* VIrAl2 (Fm-3m): DFT (r2SCAN) V 3d partial density of states at the Fermi level per eV per V atom 0.75, Ir 5d partial density of states at the Fermi level per eV per Ir atom 0.28, Al 3p partial density of states at the Fermi level per eV per Al atom 0.14
* CuAl (Pmma, #51): DFT (r2SCAN) C44 72.5 GPa, C55 74.4 GPa, C66 87.0 GPa
* Ca10Sb4O3 (I4/mmm, #139): DFT (r2SCAN) R(450 nm) 29 %, R(550 nm) 20 %, R(633 nm) 15 %, R(650 nm) 15 %
* Ba2SeS (I41/amd, #141): hybrid DFT (HSE06) calculated bandgap energy 2.9 eV
* CuMoO3F2 (P21/m): r2SCAN+U average Bader volume of Cu 9.8 Å^3, average Bader volume of Mo 8.8 Å^3, average Bader volume of O 14.8 Å^3, average Bader volume of F 12.9 Å^3
* MgZn2-type YbRu2, 99Ru Mössbauer spectrum: DFT (r2SCAN) site-averaged isomer shift δIS (rel. to Ru metal) 0.17 mm/s
* lithium iodide (LiI) (P63/mmc, #194): r2SCAN+rVV10 shifted to the HSE06 gap long-wavelength limit of the optical refractive index n∞ 2.03, electronic dielectric constant 4.13, RI at 589 nm 2.09, birefringence in the long-wavelength limit 0.003, birefringence at a wavelength of 589 nm 0.003, Vd 24 [expt.: LiI (Fm-3m): refractive index = 1.955 (at 589.3 nm); LiI (phase not stated): electronic permittivity = 3.8 (square of refractive index)]
* ScHfCoCu (F-43m, #216): DFT (r2SCAN) interband contribution to ε2 at 0.5 eV 49, interband contribution to ε2 at 0.75 eV 37, interband contribution to ε2 at 1 eV 22, interband contribution to ε2 at 1.25 eV 14, interband contribution to ε2 at 1.5 eV 11, interband contribution to ε2 at 2 eV 18
* SrCaPd2 (Amm2, #38): DFT (r2SCAN) ρλ figure of merit along the worst transport axis 63.4 ×10⁻¹⁶ Ω m²
* MgMnAu4Al2 (R-3m, #166): DFT (r2SCAN) magnetization M 0.0 μB per atom
* effenbergerite (Han blue): r2SCAN+U formation energy from the elements -2.9 eV per atom
* Ag5BiSe4 (Immm, #71): DFT (r2SCAN) calculated direct band gap 0.36 eV, calculated Eg^SOC 0.09 eV
* lanthanum vanadate (LaVO4) (I41/a, #88): DFT (r2SCAN) splitting of the top two valence bands 0.00 eV
* SrLa2Ag2 (P4/mbm, #127): DFT (r2SCAN) CIELAB lightness L* 80, CIE a* 0.00, b* 11, C* value in CIELAB color space 11
* Sc5RhIn4 (P4/mmm, #123): DFT (r2SCAN) formation energy from the elements -0.6 eV per atom
* SrMgPH (R-3m): r2SCAN shifted to the HSE06 gap calculated absorption onset energy minus bandgap 0.76 eV, absorption threshold for vertical transitions at α = 10 μm⁻¹ 3.15 eV, direct contribution to the absorption coefficient at 589 nm 0.00 per μm, theoretical maximum power conversion efficiency of a 0.5 μm thick solar cell from direct absorption 3.2 %